Simulation summary

## LaNb2Ni9 (space group C2/m, #12), neutral niobium vacancy, 36-atom supercell
HSE12s results
DOS within ~0.4 eV of E_F: 0.701 states/eV per atom

## In2AlAsSb2 (space group I-4m2, #119), neutral interstitial indium, 30-atom supercell
rMS-RPBEl results
theoretical largest gap near E_F: 0.293 eV
theoretical occupied-unoccupied gap: 0.000 eV

## RuRh2NiAl4 (space group Amm2, #38)
DFT-LDA results
DOS within ~0.4 eV of E_F: 0.326 states/eV per atom

## V2W (space group I4/mmm), neutral W vacancy, 27-atom cell
r²SCAN results
DOS within ~0.4 eV of E_F: 1.234 states/eV per atom

## SrBiAsO5 (space group P-1), Cl substituting for O (site 5 of 5), 1 in 30
TPSSh results
remark: doubtful
theoretical largest gap near E_F: 1.592 eV

## Mn3Pd4Zn (space group I4/mmm, #139), neutral manganese vacancy (next to 4 Mn and 8 Pd), 32-atom simulation cell, with respect to the elemental phases
r²SCAN results
formation energy E_f: 1.9 eV

## RuCuZn2 (10-10) surface (space group R-3m, #166), film thickness 7.7 Å
HSE results
theoretical E_g: 0.0 eV

## NaNiO2 (space group Pmmn), (100) surface, 4.2 Å film
GGA-PBEsol results
total magnetic moment per atom: 0.2 μB/atom

## C14 TiZn2
PET-OMat-S (machine-learned potential) results
V/N: 15 Å³/atom
experiment: volume 15.19 Å³/atom (diffraction)

## ZnNi2Se4 (space group I41/amd, #141), aluminum atom occupying a zinc lattice site, 1 out of 4
HSE results
DOS within ~0.4 eV of E_F: 0.520 states/eV per atom

## CoPd2Sb8 (space group P-1, #2)
r2SCAN+rVV10 results
DOS within ~0.4 eV of E_F: 0.400 states/eV per atom

## CrGaS3 (space group Cmc21, #36)
PBE0-1/3 results
total magnetic moment per atom: 0.6 μB/atom

## LaAu3 (space group P63/mmc, #194)
PET-OMat-S (machine-learned potential) results
bulk modulus B: 82 GPa

## TiRu2Ni (space group P4/mmm, #123)
r2SCAN+rVV10 results
V/N: 13 Å³/atom

## indium(III) antimonide (001) surface (space group P42/mnm, #136), film thickness 11.6 Å
GAM results
conduction band minimum below the vacuum level: 4.2 eV
experiment: InSb (F-43m): electron affinity 4.59 eV (300 K)

## Li2SnI4 (space group P-1, #2)
r²SCAN results
theoretical largest gap near E_F: 2.216 eV
theoretical occupied-unoccupied gap: 2.216 eV

## Li2TeCl6 (space group P-31m, #162)
r2SCAN+D3(BJ) results
unit cell dimension a: 6.382 angstrom
lattice parameter c: 5.885 angstrom

## Mg3Zn2STe4 (space group Cm, #8)
mBEEF results
theoretical E_g: 1.3 eV

## V4Ni2P3 (space group Amm2), (010) surface, 15.7 Å film
HSE results
theoretical E_g: 0.0 eV

## U2Rh2In (100) surface (space group P4/mbm, #127), film thickness 7.5 Å
BEEF-vdW results
total magnetic moment per atom: 0.9 μB/atom

## TiNbV (space group P4/nmm), (110) surface, 8.9 Å film
HSE12s results
remark: doubtful: it includes the strain energy of another functional's geometry
specific surface energy: 2.4 J/m^2

## Y2Ir3Ga (space group P63/mmc, #194)
HSE results
DOS within ~0.4 eV of E_F: 0.422 states/eV per atom

## V (space group Im-3m), Co substituting for V, 1 in 32
GGA-PBEsol results
ΔE_sub: -0.8 eV

## AlSb (space group P63/mmc)
GGA-PBEsol results
bulk modulus B: 67 GPa
experiment: AlSb (F-43m): bulk modulus 58.1 GPa